Calculated properties

crystal & symmetry & expt. & method & remark & volume [Å^3/atom] \\
\hline
AlY6Te2 & P-62m & - & r2SCAN & - & 28.3 \\
RhTa2Zr2 & I4/mmm & - & PET-OMAD-S (machine-learned potential) & - & 18.2 \\
Ni2ScGe2 & I4/mmm & - & SevenNet-l3i5 (machine-learned potential) & - & 15.1 \\
Ga2La & P6/mmm & volume 23.79 Å³/atom (diffraction) & SevenNet-0 (machine-learned potential) & - & 24.1 \\
Cu2AlGaSeTe3 & Cm & - & r2SCAN & - & 26.0 \\
Al4GaInP2Sb4 & Cm & - & r2SCAN & - & 27.0 \\
HfMn5O6 & P-6 & - & r2SCAN & not the ground state & 11.8 \\
AlBAs2 & P-4m2 & - & r2SCAN+D3(BJ)-ATM & - & 17.9 \\
BaNa4As2 & R-3m & - & PET-OMAD-S+D3(BJ) (machine-learned potential) & - & 24.8 \\
LaCuAl3 & Fmm2 & - & HSE06 & - & 19.7 \\
CaPdO3 & Cmcm & - & MACE-MPA-0 (machine-learned potential) & - & 11.6 \\
W2Cr5V & C2 & - & SevenNet-l3i5 (machine-learned potential) & - & 12.9 \\
Bi4P3Se & Pm & - & r2SCAN & - & 26.8 \\
BaLi2P2 & Fmmm & - & HSE06 & - & 19.7 \\
AgCu7 & P4/mmm & - & PBEsol & - & 12.0 \\
CsAc2F7 & Cmmm & - & r2SCAN & - & 23.3 \\
Sr2GeO4 & I4/mmm & - & rigid-ion Morse (force field) & - & 13.1 \\
AlPd & Pnma & - & BEEF-vdW & - & 15.8 \\
Al2CuAg2 & Fmmm & - & rVV10 & - & 16.2 \\
MgRbSb & P4/nmm & - & HSE06 & - & 34.2 \\
ZnK2Rb2P2 & R3m & - & PET-MAD-S 1.6 (machine-learned potential) & - & 36.2 \\
Cd4S3Se & Cm & - & Stillinger-Weber (force field) & - & 25.5 \\
Zn3Mg2STe4 & R3m & - & LDA & - & 27.6 \\
SnLiRbF6 & P312 & - & HSE06 & - & 17.3 \\
Mg2GePbP4 & I-4 & - & rSCAN & - & 24.2 \\
TiHfGe2O8 & Imm2 & - & r2SCAN & - & 10.4 \\
SnCuBa & P4/nmm & - & PET-OMAD-S (machine-learned potential) & - & 27.7 \\
WSTe & R3m & - & r2SCAN+D3(BJ) & - & 21.6 \\
Sr4SbAsBr2 & P2_1/m & - & MACE-MPA-0 (machine-learned potential) & - & 36.1 \\
Ir2Zr & I4_1/amd & Ir2Zr (Fd-3m): volume 16.61 Å³/atom (diffraction) & PBEsol & - & 15.9 \\
monoclinic NbAlO4 & - & - & r2SCAN & - & 11.7 \\
Ga3RhLa & I4mm & - & PET-OMAD-S (machine-learned potential) & - & 19.2 \\